DFT (PBEsol) predicts that a V(Sn)× center (site 1 of 2) in HfSn3O8 in Immm (supercell of 24 atoms) has a largest local spin magnetic moment μ_spin of 0.603 μB.

r2SCAN+D3(BJ)+SOC gives an In(Au) center (8-fold site) in Zr4NbAu3 in P4/mmm (substituted fraction x = 1/12) a N(E) within ~0.4 eV of E_F of 1.035 states/eV per atom.

DFT (r2SCAN) gives TiSiSb in P4/nmm an enthalpy of formation of -0.48 eV per atom.

mBEEF gives Hf2Al in I4/mcm a N(E) within ~0.4 eV of E_F of 1.003 states/eV per atom.

hybrid DFT (HSE06) gives a Cl(Se) center in Cd2HgSeTe2 in Cmc2_1 (substituted fraction x = 1/6) (remark: doubtful: it includes the strain energy of another functional's geometry) an energy of substitution of 0.51 eV.

MACE-MPA-0 (machine-learned potential) predicts that Sn substituting for In (site 3 of 3) in In3GaAs4 in P-4m2 (1 in 12) has an energy of substitution of 0.79 eV.

hybrid DFT (HSE06) gives Sm2Mo2C3 in C2/m a computed band-gap energy of 0.00 eV.

DFT (r2SCAN) gives Mg4IrNiIn2 in P-6m2 an a-axis length of 4.569 Å and a length of lattice vector c of 8.348 Å.

r2SCAN+D3(BJ) predicts that Sb2S2Te in R-3m has an atomic volume of 26.8 Å³/atom.

TM predicts that LiCu2AgZrSe4 in P-42m has an enthalpy of formation of -0.66 eV per atom.

DFT (r2SCAN) gives a Cl(Se) center in PtBi2Se in R-3m (substituted fraction x = 1/7) a N(E) within ~0.4 eV of E_F of 0.475 states/eV per atom.

DFT (r2SCAN) gives a Sc(Ta) center (site 2 of 2) in TaSi2C3 in Cm (substituted fraction x = 1/6) an a-axis length of 11.97 Å, a b of 3.187 Å, a length of lattice vector c of 7.691 Å, an average bond length at the dopant site (4 nearest neighbors) of 2.141 Å and a volumetric strain based on volume per atom of 0.478 %.

mBEEF gives a Ga(In) center in ZrNi4In in F-43m (substituted fraction x = 1/4) (remark: doubtful: it includes the strain energy of another functional's geometry) an energy of substitution of -0.27 eV.

DFT (r2SCAN) gives Ti4CuNi in P4/mmm an atomic volume of 14.8 Å³/atom.

WC predicts that a (100)-oriented film of LaAgAsF (film thickness ~8 Å, plane indexed on the ordered lattice, H replacing the outermost F atoms) has a N(E) within ~0.2 eV of E_F of 0.245 states/eV per atom.

r2SCAN+D3(BJ)-ATM gives Sc4Ag2CuAl in R-3m a N(E) within ~0.2 eV of E_F of 0.718 states/eV per atom.

optB86b-vdW gives a neutral O interstitial in B-Ta2O5 in C2/c (28-atom cell, Ta-rich) (remark: doubtful: it includes the strain energy of another functional's geometry) a formation enthalpy of 5.72 eV.

SevenNet-0 (machine-learned potential) gives Cd2Zn2Se3Te (11-20) in R3m (6.3 Å thick layer) a surface energy per unit area of 0.26 J/m^2.

MS-PBEl gives a Ta(Mo) center in V7Mo in R-3m (substituted fraction x = 1/4) (remark: doubtful: it includes the strain energy of another functional's geometry) an energy of substitution of 0.45 eV.

DFT (r2SCAN) predicts that a (100) film of CoPt2Ni4 (about 8 Å thick (on the ordered crystal's own axes), with Fe for the outermost Pt) has a N(E) within ~0.2 eV of E_F of 0.920 states/eV per atom, a near-E_F spin polarization of -65.30 % and a largest local spin magnetic moment μ_spin of 3.210 μB.

PET-OMat-S (machine-learned potential) gives VNi4Al in C2/m an atomic volume of 11.5 Å³/atom.

SOGGA gives Co3PtNi2 (001) in I4_1/amd (15.8 Å thick layer) an E_vac − E_F of 4.71 eV.

When bulk ZrS2 (P-3m1) is measured, the band gap is 1.78 eV (single crystal, optical absorption). HISS gives the (001) surface of ZrS2 in Fd-3m (10.3 Å film) a computed band-gap energy of 1.89 eV.

hybrid DFT (HSE06) gives CoPtCu in I4mm (remark: doubtful: it includes the strain energy of another functional's geometry) an enthalpy of formation of -0.20 eV per atom.